Calculated properties

At the r²SCAN level, monoclinic Ta₂NbWO₈ [P2/m] shows a density of states within about 0.4 eV of the Fermi level of 0.426 states/eV per atom.

According to GGA-PBE, tetragonal Ta₂NbC₃ [I4/mmm] has an elastic constant C33 of 688.5 GPa and an elastic constant C44 of 168.7 GPa.

At the rev-vdW-DF2 level, cubic Pb₃HgTaP₄ [P-43m] (external pressure of 8 GPa) shows a density of states within about 0.2 eV of the Fermi level of 0.410 states/eV per atom.

At the PET-OMat-S (machine-learned potential) level, rhombohedral ZnMnSeTe [R-3m] shows an energy of formation of -0.3 eV/atom.

According to MACE-MPA-0 (machine-learned potential), hexagonal W₃MoSe₈ [P-6m2] (remark: doubtful: it includes the strain energy of another functional's geometry) has an energy of formation of -0.6 eV/atom.

According to GGA-PBEsol, tetragonal Pb₂HfTiO₆ [I4mm] ((100) biaxial strain, ε = -2%) has a hole mass (harmonic mean over directions) of 0.470 m_e, an energy relative to the unstrained cell of 9.021 meV/atom and a mean in-plane stress, positive in tension of -5.451 GPa.

At the GGA-PBE level, rhombohedral Na₂TaNbO₆ [R3] ((0001) biaxial strain, ε = -0.75%) (remark: doubtful: the k-points may have missed a band edge, or a crossing of bands) shows a mean electron mass of 2.71 m_e.

According to GGA-PBEsol, wurtzite aluminum antimonide ((0001) biaxial strain, ε = -0.75%) has an energy relative to the unstrained cell of 1.279 meV/atom and a mean in-plane stress, positive in tension of -0.914 GPa.

According to GGA-PBE, monoclinic Zn₄S₃Te [Cm] has a computed smallest direct gap of 0.730 eV.

According to TPSS, trigonal CdZnSe₂ [P3m1] has a computed smallest direct gap of 0.977 eV. Experimentally, CdZnSe2 (alloy, F-43m) has a band gap of 2.1 eV (experimental value quoted from Adachi's 2009 compilation).

At the BLYP level, a 2D sheet of molybdenum(IV) sulfide shows an electron affinity of 3.9 eV.

According to r²SCAN, cubic thallium lead iodide [Pm-3m] has a volume of 50 Å³/atom. Experiment gives TlPbI3 (Cmcm) a volume of 40.81 Å³/atom (diffraction).

At the PBE+D3(BJ) level, NbSSe [P-6m2] (+3% uniaxial strain along [0001], other dimensions held) shows an energy relative to the unstrained cell of 2.657 meV/atom and a uniaxial stress, positive in tension of 1.538 GPa.

According to SevenNet-l3i5 (machine-learned potential), cubic V₆GeSi [Pm-3] (+2.4% [001] uniaxial strain) has an energy relative to the unstrained cell of 3.507 meV/atom and a uniaxial stress, positive in tension of 3.717 GPa.

At the GGA-PBEsol level, ZnSnO3 [C2/m] shows an energy of formation of -1.6 eV/atom.

At the GGA-PBE level, PdNi3 [Cmmm] shows a net moment of 0.6 μB/atom. Measurements on Ni0.75Pd0.25 (alloy, Fm-3m) find a saturation moment per atom of 0.59 μB.

At the PBE+U level, monoclinic HgCoF₅ [P2₁/c] shows an energy of formation of -2.0 eV/atom.

According to revPBE+D3(BJ), monoclinic BaSr₃Si₄N₈ [Cm] ((001) biaxial strain, ε = +1.5%) has a hole mass (harmonic mean over directions) of 0.839 m_e.

According to r²SCAN, orthorhombic Zn₅Se₃Te₂ [Imm2] (+1% [001] uniaxial strain) has a mean electron mass of 0.12 m_e.

At the r²SCAN level, tetragonal LaNi₂Sn₂ [I4/mmm] (external pressure of 2 GPa) shows a computed band gap of 0.0 eV.

According to HSE, tetragonal Ge₅SeTe₄ [I4/mmm] has a computed smallest direct gap of 0.426 eV.

According to GGA-PBEsol, TiMoCo4 [F-43m] has a volume of 12 Å³/atom.

According to rVV10, hexagonal boron nitride (-0.75% [1-100] uniaxial strain) has a lattice constant a of 2.506 Å, a lattice constant c of 6.652 Å, a density of 2.268 g/cm³, a mean distance to the nearest neighbour of 1.446 Å, a shortest distance from B to its first shell of neighbours of 1.446 Å and a longest distance from B to its first shell of neighbours of 1.452 Å. In experiments on unstrained BN (hexagonal, P63/mmc), a = 2.5, c = 6.66 Å (298 K) and the density is 2.27 g/cm³ (ceramic, sintered).

According to GGA-PBEsol, monoclinic Si₃CGe₂ [Cm] ((010) biaxial strain, ε = +1%) has a density of states within about 0.4 eV of the Fermi level of 0.161 states/eV per atom, an energy relative to the unstrained cell of 1.929 meV/atom and a mean in-plane stress, positive in tension of 1.875 GPa.